We ran r2SCAN+rVV10 on Ag2I4KTl [I222] and found that its mean energy of the filled silver 4d states measured from the valence band edge is -3.32 eV, its I 5p electron count per atom (filled states) is 5.4 and its mean energy of the filled iodine 5p states measured from the valence band edge is -1.94 eV.
We ran r2SCAN+rVV10 on Se3Y [C2] and found that its electron mass 21° off the [101] direction is 0.37 m0, its electron effective mass m_e* along the b direction is 0.81 m0 and its effective mass m_n* for electrons 32° away from the c axis is 2.3 m0.
We ran DFT (r2SCAN) on MnSi2Zr6 [P-62m] and found that its bulk modulus K is 111 GPa.
We ran DFT (r2SCAN) on Cu2InMg [P63/mmc] and found that its bulk modulus K is 88 GPa.
When Au8CaSn3 [R3m] is calculated with DFT (r2SCAN), the density of electronic states at ε_F is 0.28 per eV per atom.
We ran r2SCAN+rVV10 on C22H15Cl2O6P [P1] and found that its volume is 11.1 Å³ per atom. When it is measured, the volume is 11.67 Å³/atom (293 K, diffraction).
We ran DFT (r2SCAN) on Al8EuMn4 [I4/mmm] and found that its Im ε_inter at ħω = 3 eV is 16 and its Im ε_inter at ħω = 5 eV is 10.
We ran DFT (r2SCAN) on Dy5S7 [C2/m] and found that its volume is 22.7 Å³ per atom.